Computed values

CaAl2O4 in P21/m / PBE0 / computed E$_{g}$ 7.66 eV
monoclinic Yb$_{2}$TaN$_{3}$ in #15 / HSE06 / computed E$_{g}$ 1.20 eV
triclinic Ca$_{15}$LaHf$_{15}$AsO$_{48}$ in #1 / HSE06 / computed E$_{g}$ 4.34 eV
triclinic Na$_{4}$Mg$_{3}$CdH$_{12}$ in #2 / HSE06 / computed E$_{g}$ 3.24 eV
LiSi6N4 in P1 / r²SCAN / computed E$_{g}$ 0.74 eV
rhombohedral KLa$_{12}$BiSn$_{2}$O$_{24}$ in #146 / HSE06 / computed E$_{g}$ 1.93 eV
tetragonal LiMnCrO$_{4}$ in #91 / r2SCANh / computed E$_{g}$ 3.09 eV
monoclinic SrHfSiO$_{5}$ in #15 / HSE06 / computed E$_{g}$ 6.47 eV
Ac6Si2O3N6 in P-1 / HSE06 / computed E$_{g}$ 1.12 eV
CsCd4Al5Te12 in P1 / HSE06+D3 / computed E$_{g}$ 2.74 eV
monoclinic Ba$_{2}$Cu$_{2}$ThS$_{5}$ in #12 / DD-r2SCANH with spin-orbit coupling / computed E$_{g}$ 2.03 eV [experiment: band gap = 1.86 eV (single crystal, single-crystal optical measurement)]
orthorhombic Cs$_{2}$Ca$_{2}$SbAs in #51 / r2SCAN+rVV10 / computed E$_{g}$ 1.90 eV
monoclinic NaNbO$_{3}$ in #13 / r²SCAN / computed E$_{g}$ 4.18 eV [experiment: NaNbO3 (Pbcm): band gap = 3.78 eV (295 K, spectroscopic ellipsometry)]
PtHf3Ti12O32 in C2 / HSE06 / computed E$_{g}$ 3.56 eV
tetragonal BaLa$_{3}$SbTe$_{3}$ in #123 / r²SCAN / computed E$_{g}$ 0.00 eV
orthorhombic Mg$_{3}$BeS$_{4}$ in #31 / HSE06 / computed E$_{g}$ 4.75 eV
monoclinic Cs$_{2}$MgS$_{3}$ in #14 / r2SCAN+rVV10 / computed E$_{g}$ 2.67 eV
tetragonal BeSiSb$_{2}$ in #122 / DD-RSH-CAM with spin-orbit coupling / computed E$_{g}$ 0.67 eV
monoclinic Ca$_{4}$SnSe$_{4}$S in #12 / DD-r2SCANH with spin-orbit coupling / computed E$_{g}$ 2.86 eV
monoclinic Ta$_{2}$WS$_{6}$ in #8 / r²SCAN / computed E$_{g}$ 0.00 eV
Li2FeO2 in P42/nmc / r2SCAN+U / computed E$_{g}$ 1.82 eV
rhombohedral LiAlSn$_{2}$F$_{12}$ in #148 / r²SCAN / computed E$_{g}$ 5.53 eV
orthorhombic YCaGe3 in #59 / r²SCAN / computed E$_{g}$ 0.00 eV
CaNi2O4 in Fddd / HSE06 / computed E$_{g}$ 2.44 eV
GaSe in C2/m, start: r²SCAN / GW (G0W0@r2SCAN) / computed E$_{g}$ 2.53 eV [experiment: GaSe (phase not stated): band gap = 2.05 eV (298 K)]
Hg2(HF)(OH)2F2 in P21 / HSE06 / computed E$_{g}$ 3.02 eV
monoclinic Li$_{8}$PbCd$_{4}$Sn$_{3}$Te$_{16}$ in #6 / HSE06 / computed E$_{g}$ 1.18 eV
rhombohedral Ba$_{2}$TeS in #166 / r2SCAN+rVV10 / computed E$_{g}$ 1.88 eV
cubic Zn$_{26}$ZrSe$_{27}$ in #216 / HSE06 / computed E$_{g}$ 0.07 eV
chalcopyrite ZnSnN2 in I-42d / DD-r2SCANH with spin-orbit coupling / computed E$_{g}$ 1.16 eV
In8Ga3AlAs12 in I-4 / HSEsol / computed E$_{g}$ 0.80 eV
orthorhombic Li$_{2}$CdGeSe$_{4}$ in #31 / HSE06 / computed E$_{g}$ 2.51 eV [experiment: Li2CdGeSe4 (orthorhombic): band gap = 2.5 eV]